DFT results

According to BEEF-vdW, full-Heusler AlVMn2 has a mean atomic volume of 12 Å^3/atom.

At the r2SCAN0 level, barium zinc tungstate in Fm-3m shows a static dielectric constant κ of 30. Measurements on it find a static permittivity of 29.1 (ceramic, at 6.8 GHz, sintered at 1330 C).

According to optB86b-vdW, cristobalite-type boron phosphate in I-4 has a unit-cell edge length a of 4.324 angstrom and a cell length c of 6.691 angstrom. Experimentally, BPO4 (I-4) has a = 4.34, c = 6.65 Å (tetragonal, grown by chemical transport).

According to BEEF-vdW, chalcopyrite cadmium germanium phosphide in I-42d has a mean atomic volume of 23 Å^3/atom. As measured, it has a volume of 22.15 Å³/atom (diffraction).

According to revPBE+D3, Cs3As in P63cm has an enthalpy of formation of -0.2 eV atom⁻¹.

At the PBE0 level, Ag7AsS6 in P213 (r²SCAN-relaxed geometry) shows a calculated VBM–CBM gap of 2.2 eV.

At the PBE+D3 level, scheelite lithium gadolinium fluoride shows a m_spin(Gd) of 6.82 Bohr magnetons.

According to HSE06, Heusler AlHfNi2 has an enthalpy of formation of -0.6 eV atom⁻¹. As measured, it has a formation enthalpy of -232.8 kJ/mol (high-temperature direct synthesis calorimetry).

At the AM05 level, In2Ba2Se5 in Pbca shows a unit-cell edge length a of 12.320 angstrom, a unit-cell edge length b of 13.653 angstrom and a cell length c of 13.226 angstrom. As measured, it has a = 12.225, b = 13.657, c = 13.182 Å (diffraction, on the paper's own axes).

At the PBE0 level, chalcopyrite LiInTe2 in I-42d shows an enthalpy of formation of -0.8 eV atom⁻¹.

At the r2SCAN level, calcium oxide shows a TO(Γ) frequency of 284 cm⁻¹. Experiment gives CaO (Fm-3m) a zone-centre TO phonon of 300 cm⁻¹ (infrared).

At the revPBE+D3 level, half-Heusler NiHoSb (remark: 4f levels left out) shows a calculated direct band gap of 1.27 eV.

At the r2SCANh level, KV2O13I3 in Ima2 shows a calculated VBM–CBM gap of 2.6 eV.

At the LDA level, Co2TiGa in Fm-3m shows a magnetization M of 0.2 μB per atom. In experiments on it, the saturation moment per atom is 0.205 μB (L2_1).

At the MS2 level, cubic rubidium borohydride in F-43m shows a unit-cell edge length a of 6.915 angstrom.

At the HISS level, germanium (r²SCAN-relaxed geometry) shows a calculated direct band gap of 1.12 eV.

According to BLYP, gadolinium arsenide in Fm-3m has a calculated VBM–CBM gap of 0.0 eV.

At the r2SCAN+D3 level, potassium magnesium carbonate in R-3m shows a mean atomic volume of 12 Å^3/atom.

At the B3LYP level, pyrochlore lanthanum hafnate shows a frequency of the highest optical mode at Γ with LO–TO splitting of 746 cm⁻¹.

According to RPBE, Magnéli phase V5O9 in P-1 has a unit-cell edge length a of 5.559 angstrom, a unit-cell edge length b of 7.117 angstrom, a cell length c of 8.481 angstrom, an α of 69.31 degrees, a lattice angle β of 75.27 degrees and an angle between the a and b axes of 70.62 degrees. Measurements on it find a = 5.47 Å (four-circle X-ray diffraction, on the paper's own axes).

At the HISS level, CuTlSe2 in I-42d (r²SCAN-relaxed geometry) shows a calculated VBM–CBM gap of 0.0 eV.

According to r2SCAN+rVV10, InTi2C MAX phase has a binding energy per atom relative to free atoms of 5.86 eV atom⁻¹.

At the HSE06+D3 level, calcite-type GaBO3 in R-3c shows a calculated direct band gap of 6.41 eV.

At the HISS level, CuLa3GeSe7 in P63 (lattice parameters and atomic positions from r2SCAN+rVV10) shows a calculated direct band gap of 2.56 eV. Measurements on it find a band gap of 2.0 eV (hexagonal, approximate value).